{"compound": "rutile SnO2", "space_group": "P42/mnm", "system": "(110) surface, 10.2 Å film", "method": "HSE06@PBE", "computed bandgap [eV]": 2.1, "experiment": "bulk SnO2 (P42/mnm): band gap = 3.5 eV (approximate)"}
{"compound": "TaNbCN", "space_group": "P3m1", "method": "PET-OMat-S (machine-learned potential)", "remark": "doubtful: the cell and its end members may not have kept one structure", "mixing enthalpy with respect to P-6m2 TaNbN2 and P-6m2 TaNbC2 [meV/atom]": -32.19}
{"compound": "Ga5InP6", "space_group": "P3m1", "method": "GFN1-xTB (tight binding)", "C44 [GPa]": 29.95}
{"compound": "BaSrZr2O6", "space_group": "I-42m", "system": "N substituting for O (site 1 of 2), 16.7% N", "method": "PBE", "net spin magnetisation per cell [μB]": 1, "largest on-site spin moment [μB]": 0.510}
{"compound": "Cd2SSe(11-20) slab", "space_group": "P3m1", "system": "thickness t = 6.3 Å", "method": "PBE", "E_vac − E_VBM [eV]": 5.9}
{"compound": "rock salt CdS(001) slab", "system": "thickness t = 8.1 Å", "method": "HSE06", "computed bandgap [eV]": 0.9, "experiment": "bulk CdS (P63mc): band gap = 2.4 eV (295 K)"}
{"compound": "ZrTiO4", "space_group": "Pmma", "system": "(100) surface, 9.7 Å film", "method": "r2SCAN+D3(BJ)", "E_vac − E_VBM [eV]": 6.7}
{"compound": "defect chalcopyrite Ga2HgTe4", "system": "Ge dopant on a Ga site (site 1 of 2), 1 in every 10 substituted", "method": "PBEsol", "energy of substitution [eV]": 1.1}
{"compound": "CdO(110) slab", "space_group": "F-43m", "system": "thickness t = 14.2 Å", "method": "LDA", "γ_surf [J m⁻²]": 1.0, "experiment": "CdO (Fm-3m): mean surface energy = 0.5 J/m² (rough surface enthalpy from heat of dissolution of powder, heat of solution calorimetry)"}
{"compound": "CNTi2(110) slab", "space_group": "P4/mmm", "system": "thickness t = 8.6 Å", "method": "MACE-MPA-0 (machine-learned potential)", "γ_surf [J m⁻²]": 2.0}
{"compound": "rock-salt TaC", "space_group": "Fm-3m", "method": "PBEsol", "density of states N(E) averaged over approximately E_F ± 0.2 eV [states/eV per atom]": 0.315, "mean Fermi velocity ⟨v_F⟩ [10⁵ m/s]": 9.583}
{"compound": "BaCP2(10-10) slab", "space_group": "R-3m", "system": "thickness t = 9.0 Å", "method": "PBEsol", "electron affinity (EA) [eV]": 3.6}
{"compound": "CdO2Zn", "space_group": "R3m", "system": "neutral O vacancy defect (next to 3 Cd and 1 Zn), supercell size: 28 atoms, reference: pure elements", "method": "PBEsol", "formation enthalpy [eV]": 2.0}
{"compound": "Au2Ge2MgTi(11-20) slab", "space_group": "R3m", "system": "thickness t = 4.3 Å", "method": "PET-OMAD-S (machine-learned potential)", "γ_surf [J m⁻²]": 1.1}
{"compound": "GeMgO3", "space_group": "Cm", "method": "PBEsol", "volume [Å³/atom]": 11, "experiment": "GeMgO3 (C2/c): volume = 10.88 Å³/atom (293 K, diffraction)"}
{"compound": "Se7TeW4", "space_group": "P3m1", "system": "neutral antisite Te on the W sublattice (site 3 of 4), supercell size: 36 atoms, reference: pure elements", "method": "PET-OMat-S+D3(BJ) (machine-learned potential)", "formation enthalpy [eV]": 3.8}
{"compound": "AsNb2P", "space_group": "Imm2", "system": "Se dopant on an As site, x_Se = 11.1%", "method": "PBEsol", "a-axis lattice constant [angstrom]": 3.355, "unit-cell edge length b [angstrom]": 3.398, "c lattice constant [angstrom]": 11.46, "⟨d⟩ from the doped site to its 6 NNs [angstrom]": 2.596, "relative change in volume per atom [%]": 0.014}
{"compound": "As2Cu2Sr", "space_group": "I4/mmm", "system": "neutral interstitial N atom, supercell size: 25 atoms, reference: pure elements", "method": "LDA", "remark": "doubtful: it includes the strain energy of another functional's geometry", "formation enthalpy [eV]": 1.6}
{"compound": "Ge5Si7", "space_group": "P3m1", "system": "neutral Ge vacancy defect (site 1 of 5), supercell of 36 atoms", "method": "HSE06", "remark": "doubtful: the moment doesn't fit the electron count, so bands are partly filled on this k-mesh", "computed E_gap (HOMO-LUMO) [eV]": 0.000, "net spin magnetisation per cell [μB]": 0.988, "largest on-site spin moment [μB]": 0.152}
{"compound": "B2 NiMn", "space_group": "Pm-3m", "system": "(110) surface, 6.2 Å film", "method": "r²SCAN", "work function [eV]": 4.5}
{"compound": "Al5InN6", "space_group": "P31m", "method": "r²SCAN", "volume [Å³/atom]": 11}
{"compound": "diaspore (HAlO2)", "space_group": "Pnma", "method": "TPSS", "computed width of the largest electronic gap close to E_F [eV]": 6.143, "computed E_gap (HOMO-LUMO) [eV]": 6.143}
{"compound": "N4Si2Sn(010) slab", "space_group": "P21/m", "system": "thickness t = 7.6 Å", "method": "rSCAN", "electron affinity (EA) [eV]": 5.5}
{"compound": "Al3GaSb4(11-20) slab", "space_group": "R3m", "system": "thickness t = 6.5 Å", "method": "BLYP+D3", "electron affinity (EA) [eV]": 4.3}
{"compound": "RbVF3", "space_group": "Pm-3m", "system": "W substituting for V, 1 in 8", "method": "PBEsol", "computed width of the largest electronic gap close to E_F [eV]": 1.236, "computed E_gap (HOMO-LUMO) [eV]": 0.000}
{"compound": "AuTl2", "space_group": "I4/mcm", "method": "PBE", "a-axis lattice constant [angstrom]": 7.482, "c lattice constant [angstrom]": 5.725, "experiment": "a = 7.07, c = 5.55 Å (CuAl2 type (C16), metastable, splat cooled)"}
{"compound": "Al4AsPSb2", "space_group": "Pm", "method": "MACE-MPA-0 (machine-learned potential)", "volume [Å³/atom]": 26}
{"compound": "BaCl2F2Sr(110) slab", "space_group": "Imma", "system": "thickness t = 8.6 Å", "method": "HSE06@PBE", "computed minimum direct band gap [eV]": 6.392}
{"compound": "MoPAs", "space_group": "Cmc21", "method": "PBE", "formation energy from the elements [eV/atom]": -0.4}
{"compound": "AuCuSn2", "space_group": "P-3m1", "method": "PBEsol", "K_0 [GPa]": 92}
{"compound": "GeSc2SeTe3(010) slab", "space_group": "Imm2", "system": "thickness t = 11.6 Å", "method": "r²SCAN", "γ_surf [J m⁻²]": 0.3}
{"compound": "Al8Nb2Ti", "space_group": "C2/m", "method": "PBE", "volume [Å³/atom]": 16}